Simulation summary

I2 S2 Zr1 (P-1) was studied in PET-OMAD-S+D3(BJ) (machine-learned potential), where its cell volume per atom equals 27.1 Å³ per atom.
TaNi intermetallic (P4/nmm) was studied in GGA-PBEsol, where its cell volume per atom equals 14.1 Å³ per atom.
Within PET-OMat-S (machine-learned potential), the cerium iron germanide CeFeGe3 (Fmm2) is found to have a cell volume per atom of 18.3 Å³ per atom.
Within HSEsol, the barium magnesium oxide BaMgO2 (P3_121) is found to have a cell volume per atom of 16.5 Å³ per atom.
Sr4IrPd intermetallic (C2/c) was studied in GGA-PBEsol, where its cell volume per atom equals 31.1 Å³ per atom.
Within PET-OMat-S (machine-learned potential), the ytterbium ruthenium silicide YbRu2Si2 (I4/mmm) is found to have a cell volume per atom of 16.4 Å³ per atom.
the calcium ruthenium boride CaRuB (P4/nmm) was studied in GGA-PBEsol, where its cell volume per atom equals 20.8 Å³ per atom.
Mo1 S1 Se1 (Pnnm) was studied in PET-OMat-S+D3(BJ) (machine-learned potential), where its cell volume per atom equals 18.6 Å³ per atom.
Within MACE-MPA-0+D3(BJ) (machine-learned potential), the potassium thallium iron oxide K2TlFeO4 (I-4) (remark: not the ground state) is found to have a cell volume per atom of 17.6 Å³ per atom.
Within SevenNet-0 (machine-learned potential), ZrAuCu4 intermetallic (F-43m) is found to have a cell volume per atom of 14.3 Å³ per atom.
In experiments on AuIn2 (Fm-3m), the volume is 22.91 Å³/atom (diffraction). AuIn2 intermetallic (I4/mcm) was studied in HSE, where its cell volume per atom equals 22.3 Å³ per atom.
Hf2TaAg (Ama2) was studied in GGA-PBEsol, where its cell volume per atom equals 18.9 Å³ per atom.